With rev-vdW-DF2, we obtain for VInSbF6 (P3) (120-degree spiral spin configuration) a maximum spin magnetic moment on a single atom of 2.587 Bohr magnetons and a ΔE vs. the state converged from a ferromagnetic initial guess of 0.124 meV per V atom.

With HSE06+D3(BJ), we obtain for UO2Br (Cmcm) (+0.8% uniaxial deformation along [100]) a maximum spin magnetic moment on a single atom of 0.848 Bohr magnetons, an E_strain of 1.618 meV per atom and a stress along the uniaxial loading direction (positive for tension) of 3.196 GPa.

Calculations on Mn2GeCl6 (C2/m) (spins parallel) with optB86b-vdW+U yield a maximum spin magnetic moment on a single atom of 4.646 Bohr magnetons.

Calculations on orthorhombic PVO4 (Cmcm) (↑↑↓↓ spin order) with PBEsol yield a maximum spin magnetic moment on a single atom of 1.830 Bohr magnetons and a ΔE vs. the state converged from a ferromagnetic initial guess of -7.851 meV per V atom. In experiments on PVO4 (Cmcm), the ordered moment is 0.8 μB (for V, 2 K, neutron powder diffraction).

Calculations on wolframite-type NiMoO4 (+0.8% uniaxial deformation along [010]) with PBEsol+U yield a maximum spin magnetic moment on a single atom of 1.728 Bohr magnetons. In the lab, unstrained NiMoO4 (C2/m) shows an ordered moment of 1.45 μB (for Ni, 1.5 K, neutron powder diffraction).

Calculations on Ru2Ir9Co (P4/mmm) with PBEsol (remark: doubtful) yield a maximum spin magnetic moment on a single atom of 0.593 Bohr magnetons.

Calculations on PdF2-type NiF2 with HSE06 yield a maximum spin magnetic moment on a single atom of 1.807 Bohr magnetons. In the lab, NiF2 (tetragonal, P42/mnm) shows an ordered moment of 2 μB (for Ni, 23 K).

Calculations on CoB4O7 (Cmcm) (ferromagnetically ordered) with r²SCAN yield a maximum spin magnetic moment on a single atom of 2.714 Bohr magnetons.

With TASK, we obtain for GdAlH6 (gadolinium aluminum hydride) (R-3m) a maximum spin magnetic moment on a single atom of 6.753 Bohr magnetons.

Calculations on LiRuO3 (lithium ruthenium oxide) (P21/c) with r2SCAN0 (remark: doubtful) yield a maximum spin magnetic moment on a single atom of 0.622 Bohr magnetons.

With r2SCAN+D4, we obtain for C12H12Br2Cl2CuN2 (P-1) (-1.5% biaxial strain parallel to (001)) a maximum spin magnetic moment on a single atom of 0.547 Bohr magnetons.

With r2SCAN+rVV10, we obtain for MoVPt2Se8 (P2/m) a maximum spin magnetic moment on a single atom of 1.609 Bohr magnetons.

Calculations on Rb2MgMnF6 (rubidium magnesium manganese fluoride) (P4/mmm) (+1.5% biaxial strain parallel to (001)) with PBEsol+U (remark: not the ground state) yield a maximum spin magnetic moment on a single atom of 4.688 Bohr magnetons.

Calculations on MnSb2O6 (P-31m) with r2SCAN+SOC yield a maximum spin magnetic moment on a single atom of 4.590 Bohr magnetons and a maximum absolute local orbital moment of 0.001 Bohr magnetons. Experimentally, MnSb2O6 (P321) has an ordered moment of 4.12 μB (for Mn, 6 K, neutron powder diffraction).

Calculations on SrCr2NiF8 (Cmmm) with HISS yield a maximum spin magnetic moment on a single atom of 3.325 Bohr magnetons.

Calculations on α-O (C2/m) (started as C2/c) with HSE06+D3 yield a maximum spin magnetic moment on a single atom of 0.830 Bohr magnetons and an energy per atom referenced to the C2/m structure of -1.89 meV per atom.

With LDA, we obtain for MnGe4Te5 (I4) (remark: not the ground state) a maximum spin magnetic moment on a single atom of 3.958 Bohr magnetons.

Calculations on MnGe4S5 (I4) (on the lattice of MnGe4Se5) with HSE06 yield a maximum spin magnetic moment on a single atom of 4.481 Bohr magnetons.

Calculations on C10H10FeN4O10 (P-1) (under an applied pressure of 3 GPa) with HSE06 yield a maximum spin magnetic moment on a single atom of 3.591 Bohr magnetons.

With RS-DDH, we obtain for ZrVSi2O7 (C2) (ferromagnetically ordered) a maximum spin magnetic moment on a single atom of 2.659 Bohr magnetons.

Calculations on Li2ReCl6 (lithium rhenium chloride) (P-31m) with LDA (remark: not the ground state) yield a maximum spin magnetic moment on a single atom of 1.689 Bohr magnetons, a Voigt–Reuss–Hill shear modulus of 12.24 GPa, a VRH Young's modulus of 31.09 GPa, a C11 of 57.23 GPa, a C12 of 14.86 GPa and a C13 of 8.39 GPa.

Calculations on Pt2FeNi2Si2 (platinum iron nickel silicide) (C2/m) (up-up-down spin configuration) with LDA yield a maximum spin magnetic moment on a single atom of 1.351 Bohr magnetons.

With PBE+U, we obtain for AgFeTi3O8 (Cm) a maximum spin magnetic moment on a single atom of 4.260 Bohr magnetons.

Calculations on K2NiCl4 (potassium nickel chloride) (I4/mmm) with HSE06 yield a maximum spin magnetic moment on a single atom of 1.727 Bohr magnetons.